Task: estimate the DFT-PBEsol result for a 2D sheet of HfSTe.
Answer: electron work function 5.2 eV

Task: estimate the MACE-MPA-0+D3(BJ) (machine-learned potential) result for NaBiZr2O6 [R3] (-2% biaxial strain in the (10-10) plane).
Answer: E(ε) − E(0) 6.945 meV atom⁻¹ and avg. in-plane stress (+ = tension) -4.044 GPa

Task: estimate the PBE+D3(BJ) result for Fe4STe3 [Pmm2].
Answer: total magnetic moment per atom 0.9 μ_B/atom

Q: What does MEAM (force field) give for CoFe₂Ni [P4mm] (remark: without LO-TO splitting)?
A: The highest Γ-point phonon frequency is 282 cm⁻¹.

Task: estimate the DFT-PBE result for AsCr₆Si [Pm3̄] (remark: doubtful).
Answer: average volume per atom 12 Å3/atom

Q: What does r2SCAN+D3(BJ) give for Cd2LiGe [F-43m]?
A: The average volume per atom is 19 Å3/atom.

Q: What does MACE-MPA-0 (machine-learned potential) give for a sheet of TiSSe (-1.2% uniaxial strain in its plane, at right angles to a shortest lattice vector)?
A: The E(ε) − E(0) is 1.221 meV atom⁻¹ and the σ2D (uniaxial, tensile positive) is -0.935 N/m.

Task: estimate the MACE-MPA-0 (machine-learned potential) result for AlCTaTi [R3m].
Answer: formation energy per atom -0.6 eV/atom

Q: What does PBE+U give for F₆NiZr [Fm3̄m]?
A: The average volume per atom is 16 Å3/atom.

Q: What does DFT (LDA) give for SnSi3C2Ge2 [P3m1] (-1% biaxial strain in the (0001) plane)?
A: The a-axis length is 3.531 Å, the c lattice constant is 24.02 Å, the crystallographic density Dx is 4.765 g/cm3, the mean distance to the closest neighbouring atom is 2.057 Å, the minimum first-shell distance around Ge is 2.268 Å and the longest Ge–X distance (X = first-shell neighbor) is 2.377 Å.

Q: What does PET-MAD-S 1.6 (machine-learned potential) give for AgAsClNi [R3m]?
A: The average volume per atom is 18 Å3/atom.

Q: What does r2SCAN+D3(BJ) give for SeI₂ (selenium diiodide) [P4₂/mnm]?
A: The a-axis length is 8.046 Å, the c lattice constant is 3.889 Å, the crystallographic density Dx is 4.390 g/cm3 and the mean distance to the closest neighbouring atom is 2.803 Å.

Task: estimate the DFT-r2SCAN result for AlGa₅P₃Sb₃ [R3] (remark: doubtful: it includes the strain energy of another functional's geometry).
Answer: formation energy per atom -0.3 eV/atom

Q: What does DFT-PBEsol give for a 2D sheet of MoS₂ (molybdenum disulfide) (in the unit cell of MoSe₂)?
A: The EA is 4.8 eV.

Q: What does revPBE give for alpha-tantalum (remark: doubtful: it includes the strain energy of another functional's geometry)?
A: The ΔE (vs. P42/mnm phase) is 7.23 meV atom⁻¹.

Q: What does DFT (LDA) give for TiTaSi4 [Amm2] (+1.5% biaxial strain in the (001) plane)?
A: The average volume per atom is 14 Å3/atom.

Q: What does DFT-PBE give for BaO₂Sn [P4mm] (-0.75% equibiaxial strain in (001))?
A: The E(ε) − E(0) is 0.404 meV atom⁻¹ and the avg. in-plane stress (+ = tension) is -0.458 GPa.

Task: estimate the DFT-PBEsol result for ZnSe (zinc selenide) [P6₃mc] (in the unit cell of ZnS).
Answer: ε(0) 9
In the lab, unstrained ZnSe (F-43m) shows a static permittivity of 9.1 (clamped).

Q: What does DFT-PBE give for rutile SnO2 [P42/mnm]?
A: The formation energy per atom is -1.6 eV/atom.
When it is measured, the formation enthalpy is -138.8 kcal/mol, or -2.006 eV/atom (rutile).

Q: What does PET-MAD-S 1.6 (machine-learned potential) give for ordered Ta₀.₅Nb₀.₅N [P6̄m2] (+3% equibiaxial strain in (112̄0))?
A: The lowest zone-center optical phonon frequency (negative if imaginary) is 138.2 cm⁻¹.

Task: estimate the DFT-PBE result for GeSe₃Sn₂ [P3̄m1] (+3% (101̄0) biaxial strain, out-of-plane dimension fixed).
Answer: E(ε) − E(0) 17.04 meV atom⁻¹ and avg. in-plane stress (+ = tension) 3.219 GPa

Task: estimate the DFT-PBE result for cubic perovskite potassium magnesium fluoride [Pm3̄m] (+0.5% equibiaxial strain in (110)).
Answer: average volume per atom 13 Å3/atom
When unstrained KMgF3 (Pm-3m) is measured, the volume is 12.67 Å³/atom (diffraction).

Q: What does PBE+D3(BJ)-ATM give for SiC (silicon carbide) [I4̄m2]?
A: The near-Fermi-level density of states (DOS, window half-width ≈ 0.2 eV) is 0.214 states/eV per atom.

Q: What does DFT-PBEsol give for Al₂O₆PbZr [I4̄2m] (under 15 GPa pressure)?
A: The average volume per atom is 10 Å3/atom.

Task: estimate the DFT-HSE06 result for ZrSnS4 [P3m1].
Answer: calculated electronic band gap 1.7 eV

Q: What does DFT-PBEsol give for HfO₆SnZn₂ [R3] (+0.8% equibiaxial strain in (112̄0))?
A: The E(ε) − E(0) is 1.161 meV atom⁻¹ and the avg. in-plane stress (+ = tension) is 2.255 GPa.

Task: estimate the DFT (LDA) result for ordered W₀.₅Mo₀.₅Si₂ [Cmme] (remark: doubtful: it includes the strain energy of another functional's geometry).
Answer: formation energy per atom -0.5 eV/atom

Q: What does DFT (LDA) give for KLaZr2O6 [I-42m] (+2.4% biaxial strain in the (001) plane)?
A: The calculated direct band gap is 3.375 eV.

Q: What does rev-vdW-DF2 give for Sc2Ge2S5 [P-3m1]?
A: The average volume per atom is 21 Å3/atom.

Task: estimate the r2SCAN+rVV10 result for AlInO₃ [R3m] (-3% (112̄0) biaxial strain, out-of-plane dimension fixed).
Answer: E(ε) − E(0) 32.32 meV atom⁻¹ and avg. in-plane stress (+ = tension) -16.36 GPa

Q: What does SevenNet-0 (machine-learned potential) give for CoIn₂ [I4/mmm] (remark: without LO-TO splitting)?
A: The highest Γ-point phonon frequency is 137 cm⁻¹.

Task: estimate the DFT-PBE result for CaClCsI₂ [P4/mmm].
Answer: average volume per atom 43 Å3/atom